Calculated properties

When a neutral As interstitial in Ag3As (space group P63/mmc) (24-atom cell, Ag-rich) is calculated with PET-OMAD-S (machine-learned potential), the formation enthalpy is 1.52 eV.

When Pb$_{3}$ZrTi$_{2}$O$_{9}$ (space group Pm, No. 6) is calculated with MACE-MPA-0+D3(BJ) (machine-learned potential), the E$_{form}$ is -2.55 eV atom⁻¹.

When SnGe$_{3}$Sb$_{4}$ (space group P$\bar{3}$m1, No. 164) is calculated with PBE, the volume is 26.2 Å³ per atom.

We ran MACE-MPA-0 (machine-learned potential) on the (110) surface of RuCuAl2 (space group P4/mmm) (10.7 Å film) and found that its surface energy is 1.60 J/m^2.

When Ti$_{3}$F$_{6}$Br$_{4}$Cl$_{2}$ (space group C2/m, No. 12) is calculated with PET-MAD-S 1.6+D3(BJ) (machine-learned potential) (remark: doubtful: the cell and its end members may not have kept one structure), the formation energy referenced to the Cmmm phases of TiF$_{2}$Cl$_{2}$ and TiF$_{2}$Br$_{2}$ is -1.580 meV/atom.

When a freestanding sheet of SnF$_{4}$ (space group I4/mmm, No. 139) (4 monolayers) is calculated with HSE06@PBE, the theoretical direct gap E$_{g}$,dir is 5.952 eV.

When the (0 1 0) surface of In$_{3}$PAs$_{2}$ (space group Imm2, No. 44) (12.8 Å thick film) is calculated with PW91 (remark: doubtful: it includes the strain energy of another functional's geometry), the surface energy is 0.49 J/m^2.

We ran PBEsol on neutral $\mathrm{Va_{C}}$ (next to 1 Mo and 3 Si) in MoSiC$_{2}$ (space group P6$_{3}$mc, No. 186) (32-atom host supercell, chemical potentials taken from the elemental phases) and found that its formation enthalpy is 1.37 eV.

We ran PET-OMAD-S (machine-learned potential) on a neutral Hg-on-Cd antisite in CdHg3SeTe3 (space group Pmm2) (32-atom cell, from the pure elements) and found that its formation enthalpy is 0.48 eV.

When neutral $\mathrm{Va_{O}}$ (site 3 of 3) in HfSn$_{3}$O$_{8}$ (space group C2/m, No. 12) (cell size N$_{atoms}$ = 36) is calculated with HSE06@PBE, the theoretical largest energy gap near the Fermi level is 2.582 eV and the theoretical gap between the highest occupied and lowest unoccupied levels is 2.582 eV.

When the (1 0 0) surface of CGeSi$_{4}$ (space group Imm2, No. 44) (7.2 Å thick film) is calculated with PET-OMAD-S (machine-learned potential), the surface energy is 1.18 J/m^2.

We ran PBEsol on a neutral N vacancy in Zr2N2S (space group P63/mmc) (30-atom cell) and found that its theoretical largest energy gap near the Fermi level is 0.457 eV and its theoretical gap between the highest occupied and lowest unoccupied levels is 0.000 eV. Experimentally, Zr2N2S (P63/mmc) has an optical gap of 2.9 eV (film, nanostructure, 99 nm, ellipsometry).

We ran LDA on the (0 0 1) surface of InI (space group Cmcm, No. 63) (7.0 Å thick film) (remark: doubtful: it includes the strain energy of another functional's geometry) and found that its surface energy is 0.25 J/m^2.

When the (1 0 0) surface of PtPdGeSi (space group Pmn2$_{1}$, No. 31) (5.4 Å thick film) is calculated with PBE, the surface energy is 1.19 J/m^2.

When the (010) surface of TaMo (space group Cmmm) (9.3 Å film) is calculated with LDA (remark: doubtful: it includes the strain energy of another functional's geometry), the surface energy is 2.90 J/m^2.

When the (0 1 0) surface of PdNiSi (space group Amm2, No. 38) (22.5 Å thick film) is calculated with r²SCAN, the work function Φ is 4.89 eV.

We ran PET-MAD-S 1.6 (machine-learned potential) on the (1 1 1) surface of body-centered cubic Mo (8.1 Å thick film) and found that its surface energy is 3.35 J/m^2. In the lab, Mo (Im-3m) shows a mean surface energy of 2.6 J/m².

When the (11-20) surface of WC-type MoN (space group P-6m2) (7.2 Å film) is calculated with PET-OMat-S (machine-learned potential), the surface energy is 1.73 J/m^2.

When the (0 1 0) surface of SnSi$_{2}$Ge$_{3}$ (space group Imm2, No. 44) (slab thickness 18.2 Å, H-passivated) is calculated with PET-OMAD-S (machine-learned potential), the surface energy referenced to the bulk and molecular H$_{2}$ is 0.227 J/m^2.

We ran PBE+D3 on a freestanding sheet of GeSiP$_{2}$ (space group Cm, No. 8) (2 monolayers) and found that its theoretical direct gap E$_{g}$,dir is 0.808 eV.

When PbCdTe$_{2}$ (space group R$\bar{3}$m, No. 166) is calculated with PBE, the arithmetic mean of the Voigt and Reuss shear moduli is 17.53 GPa, the aggregate Young's modulus Y (VRH) is 46.28 GPa, the C$_{11}$ is 65.18 GPa, the C$_{12}$ is 31.42 GPa, the C$_{13}$ is 32.59 GPa and the C$_{33}$ is 62.32 GPa.

When the (10$\bar{1}$0) surface of omega-phase Ti (5.1 Å thick film) is calculated with LDA, the mean nearest-neighbour distance is 2.730 Å, the slab thickness between the outermost nuclei is 3.184 Å and the shortest interatomic contact is 2.730 Å.

We ran PBEsol on Cs$_{4}$Br$_{3}$Cl (space group Im$\bar{3}$m, No. 229) and found that its volume is 37.2 Å³ per atom.

When the (1 0 0) surface of TiCuAl$_{2}$ (space group Pmn2$_{1}$, No. 31) (4.1 Å thick film) is calculated with PBEsol, the surface energy is 1.70 J/m^2.

When Sb substituting for W in TaWTe4 (space group P-6m2) (1 in 4) is calculated with PET-MAD-S 1.6 (machine-learned potential) (remark: doubtful: it includes the strain energy of another functional's geometry), the substitutional energy is 2.13 eV.

When neutral $\mathrm{Va_{Se}}$ (site 4 of 10) in Hf$_{2}$Ta$_{2}$TiSe$_{10}$ (space group P3m1, No. 156) (cell size N$_{atoms}$ = 45) is calculated with PBE+D3(BJ), the average outward breathing displacement of the defect's nearest neighbours is 0.170 Å and the maximum host-atom displacement is 0.179 Å.

We ran LDA on the (11$\bar{2}$0) surface of BeGePAs (space group R3m, No. 160) (5.6 Å thick film) and found that its work function Φ is 5.45 eV.

When CrMoB$_{4}$ (space group Immm, No. 71) is calculated with RPBE, the theoretical VBM–CBM gap is 0.00 eV.

When In$_{2}$Ga$_{2}$As$_{3}$Sb (space group Amm2, No. 38) is calculated with PBE, the arithmetic mean of the Voigt and Reuss shear moduli is 27.32 GPa, the aggregate Young's modulus Y (VRH) is 69.13 GPa, the Poisson's ratio (Voigt–Reuss–Hill average) is 0.265 and the empirically estimated Vickers hardness is 4.125 GPa.

We ran PBE on HfGeSi$_{2}$O$_{8}$ (space group P2$_{1}$, No. 4) (remark: doubtful: it includes the strain energy of another functional's geometry) and found that its formation energy referenced to the P21 phases of HfSiO$_{4}$ and GeSiO$_{4}$ is 6.972 meV/atom.

When the (1 1 0) surface of YSc$_{3}$InN$_{5}$ (space group I4mm, No. 107) (4.6 Å thick film) is calculated with PBE, the theoretical direct gap E$_{g}$,dir is 0.880 eV.

When the (1 1 0) surface of zincblende HgSe (space group F$\bar{4}$3m, No. 216) (10.9 Å thick film) is calculated with PBEsol, the IP is 5.24 eV. In experiments on HgSe (F-43m), the ionisation energy is 5.8 eV (photoelectric threshold).